formula & space group & system & method & remark & result & lab value \\
\hline
rocksalt LuS & Fm$\bar{3}$m, no. 225 & - & GGA-PBEsol & - & ω$_{ln}$ 11.5 meV; λ$_{L}$ (clean limit) 35 nm; coherence length ξ of the defect-free superconductor 257 nm; relative width of the superconducting gap distribution on the Fermi surface 54 %; twice the first moment of the Eliashberg function α²F(ω) 199 meV² & - \\
cubic Li$_{2}$AuGa & F$\bar{4}$3m, no. 216 & - & r²SCAN & - & plasma energy (minimum over polarisation directions) 7.85 eV; total solar absorptance of a smooth, flat surface 15 %; plasmonic quality factor −ε$_{1}$/ε$_{2}$ at 633 nm 4.24; reflectance at 633 nm 90 %; visible light transmission (VLT) at 10 nm film thickness 55 %; reflectance difference between polarizations at 633 nm 0 points & - \\
orthorhombic ZrRhP & Pnma, no. 62 & - & r²SCAN & - & mean absorption cross section per unit volume of a small sphere in water at wavelengths from 400 to 700 nm 10.8 μm² per μm³ & - \\
triclinic In$_{9}$Ta$_{4}$F$_{24}$ & P$\bar{1}$, no. 2 & wavelength: 633, thickness: 10 & r2SCAN+rVV10 & - & reflectance difference between polarizations at 633 nm 23 points & - \\
orthorhombic I$_{2}$O$_{5}$ & Pbcn, no. 60 & - & r2SCAN, of the electrons alone, at long wavelengths & - & optical anisotropy Δn 0.262; refractive index 2.158 & - \\
cubic PtZn$_{6}$Ge & Fm$\bar{3}$m, no. 225 & - & GGA-PBEsol & - & total magnetic moment per atom 0.0 μB/atom & - \\
triclinic ZnNbCl$_{7}$ & P1, no. 1 & - & r2SCAN+D4 & - & formation energy per atom -1.4 eV per atom & - \\
ZrSe2S & P21/m & - & r2SCAN+rVV10 & without LO-TO splitting & highest-frequency Γ mode without LO–TO splitting 341 cm⁻¹ & - \\
monoclinic LaP$_{3}$O$_{9}$ & C2/c, no. 15 & - & r²SCAN & - & volume 14 Å^3/atom & LaP3O9 (C2221): volume = 13.90 Å³/atom (diffraction) \\
NiCuSb2 & P-3m1 & - & r²SCAN & - & line resistivity at 8 nm linewidth and 300 K (square cross-section, r2SCAN) 20.5 μΩ cm & - \\
vysotskite (PdS) & - & - & r²SCAN & - & Tr(κ$_{L}$)/3 of the isotopically pure material at 300 K (BTE, r2SCAN functional) 23.96 W/(m·K); Γ$_{4ph}$/Γ$_{total}$ of heat-carrying phonons at 300 K (r2SCAN, BTE) 13 % & - \\
dolomite-type MgSn(BO$_{3}$)$_{2}$ & - & - & r²SCAN & - & volume 10 Å^3/atom & volume = 9.55 Å³/atom (diffraction) \\
rhombohedral BaTiF$_{6}$ & R$\bar{3}$m, no. 166 & - & r2SCAN+rVV10 & - & formation energy per atom -4.0 eV per atom & - \\
monoclinic CrMoO$_{6}$ & C2, no. 5 & - & r2SCAN+rVV10 & - & D$_{calc}$ 3.99 g/cc; energy of cohesion 5.14 eV per atom & - \\
monoclinic Cs$_{2}$Nb$_{3}$TcO$_{12}$ & P2$_{1}$, no. 4 & - & r²SCAN & - & D$_{calc}$ 4.83 g/cc; formation energy ΔE$_{cp}$ relative to the most competing phases 36 meV per atom; energy of cohesion 5.88 eV per atom & - \\
rhombohedral NaLa$_{3}$Zn$_{4}$I$_{2}$ & R$\bar{3}$m, no. 166 & - & r2SCAN, from the Fermi surface & - & average plasma frequency 1.15 eV & - \\
hexagonal PdBi & P6$_{3}$/mmc, no. 194 & - & linear response in PBEsol & - & EPC constant λ 0.47 & - \\
trigonal CaBr$_{2}$ & P$\bar{3}$1m, no. 162 & - & r2SCAN+rVV10 & - & calculated minimum direct band gap 5.17 eV & - \\
orthorhombic CsTlF$_{4}$ & Amm2, no. 38 & - & r²SCAN & - & D$_{calc}$ 5.17 g/cc; formation energy ΔE$_{cp}$ relative to the most competing phases 22 meV per atom & CsTlF4 (Pca21): density = 5.86 g/cm³ (X-ray) \\
tetragonal YRuPO & P4/nmm, no. 129 & - & GGA-PBEsol & - & electrical resistivity at 300 K 51 μΩ cm & - \\
rhombohedral AlO(OH) & R3m, no. 160 & - & a switching path (energies and Berry phases in r2SCAN+D4) & - & intrinsic coercive electric field E$_{c}$ 7.6 MV/cm & - \\
trigonal Tl$_{2}$SnP$_{2}$S$_{6}$ & P$\bar{3}$, no. 147 & - & rev-vdW-DF2 & - & formation energy per atom -0.4 eV per atom & - \\
LiRhH & P4/mmm & - & vdW-DF-cx & - & D$_{calc}$ 6.31 g/cc; Fermi-level density of states 0.716 per eV per atom & - \\
HoZnCH & P4/nmm & - & r²SCAN & 4f moments left out & total magnetic moment per atom 0.0 μB/atom & - \\
Na2HgO2 & I4/mmm & - & G0W0 from r2SCAN (with r2SCAN's spin-orbit coupling added) & - & calculated minimum direct band gap (G0W0+SOC) 3.55 eV; calculated offset of the smallest direct gap above the band gap in G0W0 with SOC 0.14 eV & - \\
orthorhombic ZnGaON & Pmn2$_{1}$, no. 31 & - & r2SCAN+rVV10 & - & volume 11 Å^3/atom & - \\
orthorhombic CaLu$_{2}$H$_{4}$O$_{2}$ & Imm2, no. 44 & - & r2SCAN, averaged at 300 K & - & direction-averaged hole mass 0.75 m0 & - \\
monoclinic BiNbO$_{4}$ & C2/c, no. 15 & - & r²SCAN & - & bulk modulus K 138 GPa & - \\
rhombohedral Mg$_{2}$GaTaO$_{6}$ & R3, no. 146 & - & r2SCAN, averaged at 300 K & - & direction-averaged hole mass 2.46 m0 & - \\
rhombohedral Pb$_{3}$Sb$_{2}$Te$_{2}$S$_{4}$ & R$\bar{3}$m, no. 166 & - & r2SCAN+rVV10 & without LO-TO splitting & highest-frequency Γ mode without LO–TO splitting 241 cm⁻¹ & - \\
cubic Li$_{7}$Be$_{4}$Si$_{3}$B & P$\bar{4}$3m, no. 215 & - & r²SCAN & - & formation energy per atom 0.0 eV per atom & - \\
rhombohedral LuOCl & R$\bar{3}$m, no. 166 & - & HSE06 & - & calculated minimum direct band gap 6.30 eV & - \\